compound	space group	method	volume [Å³/atom]	lab value
PtY₅S₄	I4/mmm	r²SCAN	22.0	-
Cu₂Ce₂Mg	P4/mbm	PBEsol	21.4	-
In₄AuIrCaSr	P1	PBEsol	23.3	-
CrNbMo₄W₂C₈	Cm	r²SCAN	10.3	-
Al₂Ga₃As₂Sb₃	I4̄m2	r²SCAN	26.5	-
MgPb7S8	C2/m	PET-OMAD-S (machine-learned potential)	24.7	-
Ba₃As₂S₈	P3̄m1	HSE06	27.0	-
Ti₄H₇F	P4̄3m	PBEsol	7.6	-
Mo₆Nb	R3̄m	r²SCAN	16.0	-
Ga₂Se₅	C2/m	LDA	23.1	-
Sr2Al2O5	Ima2	rigid-ion Morse (force field)	12.5	-
CoPtCu2	I4/mmm	EAM (force field)	11.8	-
NaK₂I₃	Immm	r²SCAN	40.9	-
AlCuNi₂	I4/mmm	r²SCAN	11.2	-
Ga3Al2As4Sb	C2	PBEsol	23.9	-
ZnCd3O8	R-3	HSE06	11.9	-
SnRu₂La₂Si	P4mm	r²SCAN	23.3	-
chalcopyrite AgAlSe2	I-42d	PBEsol	24.1	volume = 23.83 Å³/atom (diffraction)
Ni2In-type AlZr₂	-	r2SCAN-L	20.5	-
Ni₈RhTa₂	P1̄	HSE06	11.9	-
SnGeC₂	P4̄m2	r²SCAN	13.9	-
Ca3Mg5C16	Fmmm	PBEsol	14.3	-
Bi3SbS2Se4	Pm	rVV10	28.5	-
BiWSc₂O₈	Cmmm	MACE-MPA-0 (machine-learned potential)	13.1	-
MgSc2Co	P4/mmm	PET-OMat-S (machine-learned potential)	19.6	-
Ta₄Te₃S₅	Pm	rev-vdW-DF2	22.2	-
calcium selenide	P6₃/mmc	HSE06	32.1	-
Sn₅PbSe₆	C2/m	r²SCAN	27.6	-
Pt₄RuTa	F4̄3m	PBEsol	15.8	-
NbTa₃O₁₀	Pm	MACE-MPA-0 (machine-learned potential)	17.5	-
ZnAuPt₂	P4/mmm	r²SCAN	15.3	-
CoAgAl2	Cmme	r²SCAN	13.7	-